Calculations on the Bi_Te defect in HgZnTe2 (P-4m2) (x_Bi = 25%) with DFT (PBE) yield a lattice constant c of 6.703 Å, an average bond length at the dopant site (4 nearest neighbors) of 2.812 Å and a change in cell volume per atom of 1.439 %.
With PBE+D3(BJ), we obtain for BiF5 (I4/m) a lattice constant c of 4.336 Å, a theoretical density of 5.228 g/cm³, an avg. NN distance rNN of 2.020 Å and an average bond length from Bi to its 6 closest atoms of 2.050 Å. In the lab, BiF5 (I4/m) shows a = 6.581, c = 4.229 Å (diffraction) and a density of 5400 kg/m³ (298 K).
With rev-vdW-DF2, we obtain for As substituting for Te in MoSeTe (P-6m2) (under +1% of biaxial strain in the (0001) plane, 12.5% As) (remark: doubtful) a lattice constant c of 13.28 Å.
Calculations on I substituting for Se in ZrSiSe (P4/nmm) (1 in 8) with DFT (PBEsol) (remark: doubtful) yield a lattice constant c of 9.211 Å.
Calculations on the Ni_Cu defect (site 5 of 6) in Co4Cu3 (P3m1) (x_Ni = 16.7%) with DFT (PBEsol) (remark: doubtful) yield a lattice constant c of 28.46 Å.
Calculations on Pt4AlTlP3I3 (P3m1) with DFT (PBEsol) (remark: doubtful) yield a lattice constant c of 5.529 Å.
With DFT (PBE), we obtain for the Ag_Cu defect in copper(II) oxide (CuO) (P42/mmc) (x_Ag = 25%) a lattice constant c of 5.199 Å, an average bond length at the dopant site (4 nearest neighbors) of 2.212 Å and a change in cell volume per atom of 8.240 %.
With DFT (PBE), we obtain for germanium monosulfide (GeS) (R3m) (remark: doubtful) a lattice constant c of 9.890 Å.
Calculations on the Ta_Nb defect in lithium hexafluoroniobate (LiNbF6) (R-3) (1-in-4 replacement) with DFT (PBEsol) yield a lattice constant c of 13.57 Å and an average bond length at the dopant site (6 nearest neighbors) of 1.911 Å.
Calculations on the Bi_Pb defect in PbSiGe2 (R3m) (1-in-7 replacement) with DFT (PBEsol) (remark: doubtful) yield a lattice constant c of 20.86 Å.
Calculations on GaVC2 (P1) with DFT (PBEsol) yield a lattice constant c of 13.08 Å.
Calculations on B substituting for C in C (Fmmm) (1 in 48) with rVV10 (remark: doubtful) yield a lattice constant c of 6.773 Å.
With PBE+D3(BJ), we obtain for GaBNP (P-6m2) (remark: doubtful) a lattice constant c of 6.720 Å.
Calculations on alpha-manganese(II) sulfate with DFT (r2SCAN) (remark: doubtful) yield a lattice constant c of 6.781 Å. In the lab, it shows a = 5.267, b = 8.046, c = 6.848 Å (diffraction, on the paper's own axes).
With rev-vdW-DF2, we obtain for the Sb_Te defect (site 1 of 4) in WMo3S4Te4 (P3m1) (1-in-12 replacement) (remark: doubtful) a lattice constant c of 26.34 Å.
With DFT (r2SCAN), we obtain for Ag substituting for Li (site 1 of 2) in Li6CuAl (P-6m2) (8.33% Ag) (remark: doubtful) a lattice constant c of 4.609 Å.